First-principles data

Calculations on MoWSe4 (space group C2/m) with HSE06@PBE yield a theoretical bandgap of 1.24 eV. Experimentally, Mo0.5W0.5Se2 (monolayer, P63/mmc) has an optical gap of 1.65 eV (monolayer, 12 K, photoluminescence).